{"compound": "Y₄ThN₅", "space_group": "R3̄m", "method": "DFT (r2SCAN)", "atomic volume [A^3/atom]": 15.2}
{"compound": "Li₅Mo₃O₁₂", "space_group": "P1̄", "method": "r2SCAN+U", "remark": "the magnetic order is undecided", "highest magnetic moment on any atom [μB]": 0.45, "μ0M [T]": 0.04, "magnetic energy difference ΔE = E_other − EFM (lowest-energy other order) [meV per magnetic atom]": 0.0}
{"compound": "Cu₆PtO₈", "space_group": "Immm", "system": "(101) face", "method": "DFT (r2SCAN)", "surface energy γ [J/m²]": 1.13}
{"compound": "alpha2-Ti₃Al", "method": "DFT (r2SCAN)", "shear modulus [GPa]": 65, "Young's modulus [GPa]": 165, "measured": "shear modulus = 59 GPa, Young's modulus = 145 GPa (polycrystal, 298 K, stoichiometric binary)"}
{"compound": "MgPd₂Ga", "space_group": "Fm3̄m", "system": "(221) face", "method": "DFT (r2SCAN)", "work function φ [eV]": 4.08}
{"compound": "UO3", "space_group": "Pm-3m", "method": "hybrid DFT (HSE06)", "theoretical lowest direct bandgap [eV]": 3.59, "measured": "UO3 (P21): band gap = 2.17 eV (experimental value quoted from Idriss)"}
{"compound": "Hg₈Cd₇PdO₁₆", "space_group": "P2₁/c", "method": "HSEsol", "atomic volume [A^3/atom]": 15.5}
{"compound": "Ba₇In₄HfTa₄O₂₄", "space_group": "R3m", "method": "DFT (r2SCAN)", "formation energy per atom [eV/atom]": -2.99}
{"compound": "Ca₃Ga₂N₄", "space_group": "I4₁/acd", "method": "r2SCAN, with faces that a learned potential relaxed and DFT didn't", "formation energy of a 5 nm nanoparticle from MLIP-relaxed slabs (no DFT relaxation) [eV/atom]": -0.760}
{"compound": "CaMgCu₂P₂", "space_group": "P3̄m1", "method": "r2SCAN+rVV10", "density [g/cc]": 4.25, "formation energy with respect to competing phases [meV/atom]": 34, "crystal binding energy relative to isolated atoms [eV/atom]": 3.98, "total density of states (TDOS) at EF [per eV per atom]": 0.05}
{"compound": "hafnon (HfSiO₄)", "system": "(100) face", "method": "r2SCAN+rVV10", "surface energy γ [J/m²]": 1.37}
{"compound": "K₆Li₄Ba₅Mg₅H₃₀", "space_group": "R3̄m", "method": "an estimate of Ce³⁺'s light (r2SCAN+U ΔSCF and a learned potential's force constants)", "Ce(III) luminescence Stokes shift (est.) [eV]": 0.27, "predicted full width at half maximum of each of the two Ce³⁺ emission sub-bands at room temperature [meV]": 267}
{"compound": "Sb₂O₃", "space_group": "P2₁/c", "method": "r2SCAN+rVV10", "atomic volume [A^3/atom]": 17.3, "measured": "Sb2O3 (Fd-3m): volume = 17.10 Å³/atom (diffraction)"}
{"compound": "RbMg₄AlV₄Si₁₆O₄₈", "space_group": "P1̄", "method": "DFT (r2SCAN)", "atomic volume [A^3/atom]": 13.2}
{"compound": "Li₂₄MgZn₇P₄", "space_group": "P3m1", "system": "(202̄1) face", "method": "DFT (r2SCAN)", "remark": "perhaps lowered by a distortion", "surface energy γ [J/m²]": 0.64}
{"compound": "orthorhombic Mn2B", "space_group": "Fddd", "system": "(130) surface", "method": "DFT (r2SCAN)", "work function φ [eV]": 4.81}